DFT results

wurtzite AlSb [P63mc], biaxial ε∥ = -1.2%, (0001) plane
functional: GGA-PBE
remark: doubtful
mean electronic relative permittivity: 11.65
long-wavelength refractive index (mean over directions): 3.413
experimental value: unstrained AlSb (F-43m): refractive index = 3.2 (298 K); unstrained AlSb (cubic, F-43m): electronic permittivity = 10.2

orthorhombic SrCl2 [Pnnm]
functional: r2SCAN+D3(BJ)
mean electronic relative permittivity: 2.552
long-wavelength refractive index (mean over directions): 1.597
experimental value: SrCl2 (Fm-3m): refractive index = 1.6; SrCl2 (fluorite, Fm-3m): electronic permittivity = 2.72 (low temperature)

orthorhombic Cd2SSe [Pmn21]
functional: GGA-PBEsol
remark: doubtful
mean electronic relative permittivity: 7.225
long-wavelength refractive index (mean over directions): 2.688
experimental value: Cd2SSe (alloy, P63mc): refractive index = 2.35 (film, transmission)

4H-SiC [P63mc]
functional: GGA-PBE
mean electronic relative permittivity: 7.084
experimental value: electronic permittivity = 6.78 (4H, along c)

trigonal PbMg2Se3 [P-3m1]
functional: GGA-PBE
remark: doubtful
mean electronic relative permittivity: 9.429
long-wavelength refractive index (mean over directions): 3.071

hexagonal LiCuS [P63/mmc], biaxial ε∥ = +1%, (0001) plane
functional: GGA-PBE
remark: doubtful
mean electronic relative permittivity: 8.635
long-wavelength refractive index (mean over directions): 2.938

rhombohedral Ba2F3Cl [R3m], fixed Sr2F3Cl cell
functional: r²SCAN
mean electronic relative permittivity: 2.638
long-wavelength refractive index (mean over directions): 1.624
birefringence (extraordinary less ordinary index): 0.006

monoclinic Y2ScInN4 [P2/m], biaxial ε∥ = -1%, (010) plane
functional: GGA-PBEsol
remark: doubtful
mean electronic relative permittivity: 10.30
long-wavelength refractive index (mean over directions): 3.209